| formula | symmetry | case | method | remark | result | lab value |
|---|---|---|---|---|---|---|
| CsCNS | Pnma, orthorhombic | (100) facet, 7.9 Å thin film | PBE | - | surface energy 0.11 J/m2 | - |
| HfTiN | Cmmm, orthorhombic | - | rev-vdW-DF2 | doubtful: it includes the strain energy of another functional's geometry | formation energy -1.46 eV/atom | - |
| CdZn3O4 | P3m1 | (11-20) surface, 8.4 Å film | PBE | - | calculated band gap 0.97 eV | CdZn3O4 (alloy, P63mc): band gap 2.46 eV (film, near-band-edge luminescence) |
| fcc ruthenium metal | - | (001) facet, 3.8 Å thin film | PBE | - | work function 4.75 eV | Ru (P63/mmc): work function 5.44 eV (single crystal, (001) face) |
| AsSbSe3 | Pnma | Sn substituting for Sb, 1 in 8 | LDA | doubtful: it includes the strain energy of another functional's geometry | substitution energy -0.07 eV | - |
| ordered NiGe0.5Si0.5 | Pmc21, orthorhombic | (010) facet, 17.2 Å thin film | r2SCAN | - | work function 4.38 eV | - |
| cubic SrF2 | Fm-3m | Y substituting for Sr, 1 in 8 | r2SCAN | - | substitution energy 2.07 eV | - |
| ordered AlAs0.5P0.25Sb0.25 | Pm, monoclinic | - | PBE | - | lattice constant a 5.785 Å; lattice constant b 4.099 Å; lattice constant c 8.210 Å | - |
| Hf4CoIr3Sb4 | P-43m, cubic | bismuth replacing antimony (Bi_Sb), substituted fraction x = 1/8 | HSE06 | - | calculated widest gap near the Fermi level 1.576 eV; calculated gap between filled and empty levels 1.576 eV | - |
| TiTaGe2Si2 | C2 | In substituting for Si (10-fold site), 25% In | optB88-vdW | - | density of states within about 0.4 eV of the Fermi level 0.315 states/eV per atom | - |
| Ta2NbVN4 | P3m1, trigonal | tungsten replacing niobium (W_Nb) (site 2 of 2), with 25% tungsten | PBEsol | - | lattice constant a 2.907 Å; lattice constant c 21.72 Å; mean distance from the doped site to its 6 nearest neighbours 2.150 Å; change in volume per atom -0.277 % | - |
| Sc4AlInN6 | Pm | - | PET-OMat-S (machine-learned potential) | - | shear modulus (Hill average) 123.5 GPa; Young's modulus (Hill average) 305.3 GPa; highest zone-centre vibration of the computed cell 661.4 cm⁻¹; energy of mixing from Sc2InN3 and Sc2AlN3 in the P21/m structure 25.42 meV/atom | - |
| stishovite (silicon dioxide) | - | (001) facet, 8.1 Å thin film | r2SCAN | - | ionization energy 7.20 eV | SiO2 (amorphous): ionisation energy 9.4 eV |
| InGa2PSb2 | P3m1 | (11-20) surface, 4.3 Å film | PBE | - | surface energy 0.26 J/m2 | - |
| CuSnO2 | P4mm | sheet, 2 layers | rev-vdW-DF2 | doubtful | work function 5.27 eV | - |
| Ta2TiC3 | P-3m1, trigonal | - | WC | - | density of states within about 0.2 eV of the Fermi level 0.311 states/eV per atom | - |
| Ti2CN | P4/mmm | B substituting for C, 1 in 8 | vdW-DF2 | doubtful: it includes the strain energy of another functional's geometry | substitution energy 0.91 eV | - |
| Ga3AlAs4 | Cm | (010) surface, 10.2 Å film | PBEsol | - | electron affinity 4.00 eV | - |
| ordered GaTe0.5Se0.5 | P3m1, trigonal | atomically thin sheet, 3-layer | PBE+D3(BJ) | - | cleavage energy 0.33 J/m2 | - |
| WMoS4 | Pm | sheet, 1 layer | optB88-vdW | - | ionization energy 6.04 eV | - |
| antimony(III) selenide | - | atomically thin sheet | PBEsol | - | ionization energy 5.13 eV | - |
| calcium subnitride | - | (11-20) surface slab, around 9 angstroms thick, outermost calcium swapped out for magnesium | PBE | doubtful: the cell isn't fully relaxed | density of states within about 0.2 eV of the Fermi level 0.376 states/eV per atom | - |
| ordered MoS0.75Se0.75Te0.5 | Pm, monoclinic | neutral missing tellurium atom (V_Te) (site 2 of 2), relative to the pure elements, supercell of 24 atoms | LDA | doubtful: it includes the strain energy of another functional's geometry | formation energy 2.53 eV | - |
| CaNiZnP2 | I-4m2, tetragonal | (100) facet, 5.8 Å thin film | PBEsol | - | density of states within about 0.2 eV of the Fermi level 0.448 states/eV per atom | - |